First-principles data

rVV10 predicts that AlBN2 [P-6m2] (pressure: 2 GPa) has a change in volume of -5.969 %.
SevenNet-l3i5+D3(BJ) (machine-learned potential) predicts that an isolated sheet of ZrNBr (strained +2% along both in-plane axes) has an energy relative to the unstrained cell of 9.105 meV/atom and a mean in-plane stress, positive in tension of 2.848 N/m.
PET-MAD-S 1.6 (machine-learned potential) predicts that cubic perovskite BaTiO3 ((111) plane strained biaxially by -1%) has a volume of 12.6 Å³ per atom. In experiments on unstrained BaTiO3 (Pm-3m), the volume is 13.61 Å³/atom (diffraction).
PET-OMat-S (machine-learned potential) predicts that TlAlSSe [R3m] ((0001) plane strained biaxially by +2.25%) has a volume of 23.5 Å³ per atom.
HSE06@PBE predicts that a sheet of SnS (on the lattice of SnSe) has an ionization potential of 5.13 eV.
rigid-ion Morse (force field) predicts that Ruddlesden-Popper Ba2ZrO4 [I4/mmm] (-1.5% uniaxial strain along [110]) has an energy relative to the unstrained cell of 2.108 meV/atom and a uniaxial stress, positive in tension of -2.649 GPa.
r2SCAN meta-GGA predicts that Rh5B4 [P63/mmc] (pressure: 20 GPa) has a density of states within about 0.4 eV of the Fermi level of 0.289 states/eV per atom.
DFT (PBEsol) predicts that L12 Pd3Fe [Pm-3m] has an elastic constant C12 of 167.5 GPa, an elastic constant C44 of 108.3 GPa, a largest spin moment on one atom of 3.248 μB, a Poisson's ratio (Hill average) of 0.327, a longitudinal speed of sound in a polycrystal of 5.223 km/s and a transverse speed of sound in a polycrystal of 2.649 km/s. As measured, it has a C44 of 90 GPa (L12 ordered (Cu3Au type), 80 K) and an ordered moment of 2.73 μB (AuCu3 type, for Fe, literature value, atomic order possibly incomplete).
PW91+U gives Sr2LaFeO6 [R-3] a largest spin moment on one atom of 2.946 μB.
DFT-LDA gives ilmenite CoMnO3 ((0001) plane strained biaxially by -1.6%) (remark: not the ground state) a net magnetic moment of 1.19 μB per atom. As measured, unstrained CoMnO3 (ilmenite, R-3) has a saturation moment per atom of 0.144 μB (extrapolated to 0 K and infinite field).
AM05 predicts that an isolated sheet of PtPdSe2S2 (strained -0.8% along both in-plane axes) has an electron affinity of 4.21 eV.
DFT (PBE) predicts that rock-salt RbBr [Fm-3m] has a mean electronic relative permittivity of 2.459, a long-wavelength refractive index (mean over directions) of 1.568 and a birefringence (extraordinary less ordinary index) of 0.000. Experiment gives RbBr (Fm-3m) an electronic permittivity of 2.33 and a refractive index of 1.5528 (fcc, at 589 nm).
PET-OMAD-S (machine-learned potential) gives wurtzite ZnS (uniaxially strained by -0.5% along [0001]) an energy relative to the unstrained cell of 0.195 meV/atom and a uniaxial stress, positive in tension of -0.639 GPa.
r2SCAN meta-GGA gives IrNi3GeSi3 [Pm] a volume of 12.9 Å³ per atom.
DFT (PBEsol) predicts that Ga2O3 [R3m] (remark: without LO-TO splitting) has a highest zone-center phonon frequency of 699 cm⁻¹. In the lab, Ga2O3 (monoclinic beta, C2/m) shows a highest zone-centre phonon of 766.7 cm⁻¹ (single crystal, 300 K, Raman scattering).
DFT (PBEsol) predicts that InAl5Sb2As4 [Pmm2] has a volume of 25.7 Å³ per atom.
r2SCAN meta-GGA gives NaSb2 [C2/m] (remark: doubtful: the gap is so narrow that the bands may be crossed or inverted) a calculated band gap of 0.11 eV.
DFT (PBEsol) gives CoAgCu4 [Pm] a mean distance from the Co site to its 12 nearest neighbours of 2.559 Å.
WC predicts that KCuO [F-43m] has a volume of 15.6 Å³ per atom. In the lab, KCuO (I-4m2) shows a volume of 19.82 Å³/atom (diffraction).
DFT (PBEsol) predicts that Ti2NbPt [Fm-3m] has a lowest optical phonon at the zone centre (negative if imaginary) of 167.8 cm⁻¹.
DFT (PBEsol) predicts that TaNbP2 [Imm2] has a shear modulus (Hill average) of 119.5 GPa, a Young's modulus (Hill average) of 301.8 GPa, a Poisson's ratio (Hill average) of 0.262, a longitudinal speed of sound in a polycrystal of 6.424 km/s, a transverse speed of sound in a polycrystal of 3.646 km/s and an elastic Debye temperature of 484.0 K.
DFT (PBE) gives Mo2Fe [Fmmm] (uniaxially strained by +1% along [001]) a longest distance from Fe to its first shell of neighbours of 3.137 Å and a mean transverse strain of -0.275 %.
PBE+D3(BJ) gives Hf2S2SeTe [Pm] a shortest distance from Te to its first shell of neighbours of 2.836 Å and a longest distance from Te to its first shell of neighbours of 2.944 Å.
DFT (PBE) gives Ga3AlP2As2 [Cm] (uniaxially strained by +1.5% along [001]) a lowest optical phonon at the zone centre (negative if imaginary) of 65.57 cm⁻¹.
r2SCAN meta-GGA predicts that FeZnO2 [C2/m] (remark: not the ground state) has a net magnetic moment of 0.00 μB per atom.
r2SCAN meta-GGA gives FeBi [Cmcm] (remark: not the ground state) a net magnetic moment of 0.00 μB per atom.
SCAN gives ZrPtGe [F-43m] a lowest optical phonon at the zone centre (negative if imaginary) of 197.0 cm⁻¹.
MACE-MPA-0 (machine-learned potential) predicts that GeC5Si2 [Cm] (uniaxial strain ∥ [100]: +2%, transverse dimensions constant) has an energy relative to the unstrained cell of 5.814 meV/atom and a uniaxial stress, positive in tension of 9.438 GPa.
r2SCAN meta-GGA predicts that In2AlP2As [Imm2] has a volume of 24.6 Å³ per atom.
DFT-LDA gives SiO2 [Cc] (shear strain of +2.4% between the [100] and [010] directions) a calculated smallest direct gap of 6.297 eV. Experiment gives unstrained SiO2 (P42/mnm) an optical gap of 8.75 eV (single crystal, 290 K, optical absorption threshold).
DFT-LDA predicts that Al3PAs2 [Imm2] (remark: doubtful) has a mean electron effective mass of 0.34 electron masses.
DFT (PBE) predicts that Ba2ZrTiO6 [P4/mmm] ((001) plane strained biaxially by -1.5%) has a calculated smallest direct gap of 2.067 eV.